DFT results

rhombohedral NaInO2 (sodium indate) (space group #166)
functional: DFT (r2SCAN)
energy of formation: -1.9 eV/atom

ZnAlSbTe (space group R3m)
functional: DFT (PBEsol)
remark: doubtful
static permittivity: 13

NiWO4 (space group P2/c), +0.75% biaxial strain in the (010) plane
functional: LDA+U
remark: not the ground state
net moment: 0.3 μB/atom

wurtz-stannite MgCu2SiS4, (010) biaxial strain, ε = -1.2%
functional: hybrid DFT (HSE06)
computed smallest direct gap: 3.182 eV
measured: unstrained MgCu2SiS4 (orthorhombic, Pmn21): band gap = 3.2 eV

tetragonal ordered Ag3Ta0.5Nb0.5S4 (space group #115)
functional: DFT (PBEsol)
energy of formation: -0.5 eV/atom

rhombohedral elemental antimony (space group #166), biaxially strained by +1% in the (11-20) plane, cell otherwise fixed
functional: HSE12
remark: doubtful: the k-mesh, or the interpolation on it, may be too coarse
density of states within about 0.2 eV of the Fermi level: 0.038 states/eV per atom

rhombohedral YInSSe (space group #160)
functional: DFT (r2SCAN)
elastic constant C13: 13.47 GPa
elastic constant C33: 41.61 GPa
elastic constant C44: 9.76 GPa
Poisson's ratio (Hill average): 0.270
longitudinal speed of sound in a polycrystal: 3.296 km/s
transverse speed of sound in a polycrystal: 1.851 km/s

monoclinic NbV3O10 (space group #6)
functional: r2SCAN+D3(BJ)
energy of formation: -2.5 eV/atom

CuAl2-type AgIn2
functional: hybrid DFT (HSE06)
density of states within about 0.4 eV of the Fermi level: 0.334 states/eV per atom

KLiZnSe2 (space group I-4m2)
functional: PET-OMAD-S (machine-learned potential)
shear modulus (Hill average): 15.41 GPa
Young's modulus (Hill average): 39.02 GPa
elastic constant C11: 70.93 GPa
elastic constant C12: 8.50 GPa
elastic constant C13: 13.00 GPa
elastic constant C33: 43.67 GPa

rhombohedral CrAlCl6 (space group #148)
functional: HSE12s
bulk modulus: 41 GPa

tetragonal CuZn2AlS4 (space group #121)
functional: DFT (r2SCAN)
volume: 19 Å³/atom

tetragonal ZnIn2SnAs4 (space group #121)
functional: DFT (r2SCAN)
lattice constant a: 5.984 Å
lattice constant c: 12.01 Å
density: 5.510 g/cm³
mean distance to the nearest neighbour: 2.538 Å

ZnHfO3 (space group R-3)
functional: DFT (PBEsol)
bulk modulus: 169 GPa

gamma′-Ni3Ga
functional: WC
net moment: 0.1 μB/atom
measured: Ni3Ga (Pm-3m): saturation moment per atom = 0.122 μB (doped with 1 at.% Fe; printed per Fe atom, magnetization)

orthorhombic CrMo2Ir6Zn3 (space group #65)
functional: optB86b-vdW
remark: doubtful: it includes the strain energy of another functional's geometry
energy of mixing from MoIr2Zn and CrIr2Zn in the P4/mmm structure: 7.836 meV/atom

rhombohedral AlCl3 (aluminium trichloride) (space group #148), under 6 GPa
functional: r2SCAN+D3(BJ)
lowest optical phonon at the zone centre (negative if imaginary): 142.7 cm⁻¹

cubic Ca3GaN (space group #221)
functional: DFT (r2SCAN)
lattice constant a: 4.851 Å
density: 2.967 g/cm³
mean distance to the nearest neighbour: 2.626 Å

monoclinic Mg4Zn2S4TeSe (space group #8), applied [001]–[010] shear of +4.5%
functional: DFT (PBEsol)
lowest optical phonon at the zone centre (negative if imaginary): 56.65 cm⁻¹

monoclinic CoPtCu10 (space group #12)
functional: r2SCAN+rVV10
energy of formation: 0.0 eV/atom

wurtzite indium monoarsenide (space group #186), [0001] axis strained by +1.6%, remaining dimensions unchanged
functional: DFT (r2SCAN)
remark: without LO-TO splitting
top optical phonon: 208 cm-1
measured: InAs (P63mc): highest zone-centre phonon = 217.2 cm⁻¹ (nanostructure, 78 K, Raman scattering)

monoclinic ordered Zr0.5Ti0.5V5 (space group #12)
functional: PET-OMat-S (machine-learned potential)
energy of formation: 0.1 eV/atom

rhombohedral V2IrC (space group #160), [11-20] axis strained uniaxially by +0.5%
functional: DFT (PBEsol)
volume: 11 Å³/atom

trigonal KInO2 (space group #164)
functional: mBJ
remark: doubtful
hole mass (harmonic mean over directions): 1.868 m_e